Computed values

DFT-PBEsol predicts that InPt2As (P-6m2) has a formation energy of -0.37 eV/atom. DFT (r2SCAN) gives ReMoB (Fmmm) a computed band gap of 0.00 eV. DFT-PBEsol predicts that InSm3C (Pm-3m) (remark: 4f moments left out) has a magnetic moment of 0.00 μB/atom. DFT (r2SCAN) gives RbNbMoO6 (P2) a density of 4.89 g/cm³, an energy above competing phases of 33 meV/atom and a cohesive energy of 5.79 eV/atom. DFT (r2SCAN) predicts that Pb2TeSe (R-3m) has an electronic permittivity of 20.36. DFT (r2SCAN) gives PbRb2Br6 (I4/m) a density of 4.43 g/cm³, an energy above competing phases of 30 meV/atom and a cohesive energy of 2.63 eV/atom. r2SCAN+rVV10 gives ScGe2AsI2 (P3m1) a density of 4.87 g/cm³, a cohesive energy of 3.70 eV/atom and a states at Fermi level of 0.01 per eV per atom. DFT-PBEsol predicts that Sc2MoC2N (P63/mmc) has a phonon-limited resistivity at 300 K along the best direction of 111.13 μΩ cm, a ratio of the highest to the lowest resistivity by direction of 2.13, a phonon-limited resistivity at 77 K by Ziman's formula of 18.16 μΩ cm, a rise of the phonon-limited resistivity with temperature at 300 K of 0.41 % per K, a Drude lifetime of the electrons at 300 K of 2.7 fs and a plasma energy in PBEsol of 3.64 eV. r2SCAN+rVV10 predicts that BaBr2 (Pbcm) has a density of 4.53 g/cm³, an energy above competing phases of 50 meV/atom and a cohesive energy of 4.24 eV/atom. Experimentally, BaBr2 (C23, Pnma) has a density of 4.781 g/cm³. Experimentally, BaBr2 (Pnma) has a cohesive energy of 275.8 kcal/mol. r2SCAN+rVV10 with independent particles and HSE06's gap predicts that Sr4BaO5 (I4/mmm) has an electronic permittivity by independent particles of 3.43, a Abbe number of 34.7, a spread of the onset of absorption between polarisations of 0.50 eV and an absorption coefficient at 589 nm of 0.00 per μm. DFT (r2SCAN) gives MgCu4Sn-type Ni4MgLa a computed band gap of 0.00 eV. Experiment gives Ni4MgLa (F-43m) a band gap of 0 eV (a metal, no gap). DFT (r2SCAN) predicts that RbOCN (P4/mmm) has a volume of 18.9 Å³/atom. DFT (r2SCAN) predicts that SrLiN (P42/mmc) has a density of 3.30 g/cm³ and an energy above competing phases of -16 meV/atom. an independent-particle absorption spectrum (r2SCAN, shifted to HSE06's gap) gives Sn2ZnIr2Ti2 (R3m) a photon energy at which absorption reaches 1 per μm of 1.12 eV, an electronic permittivity by independent particles of 20.15, a long-wave birefringence by independent particles of 0.083, a long-wave refractive index by independent particles of 4.49, a spread of the onset of absorption between polarisations of 0.08 eV and a computed height of the onset of absorption above the band gap of 0.03 eV. phonons alone in PBEsol, at 300 K predicts that ZnNiCaSi2 (I-4m2) has a mean free path of electrons at 300 K of 12.6 nm. DFT (r2SCAN) gives CuCsO2 (Cmcm) a formation energy of -1.14 eV/atom.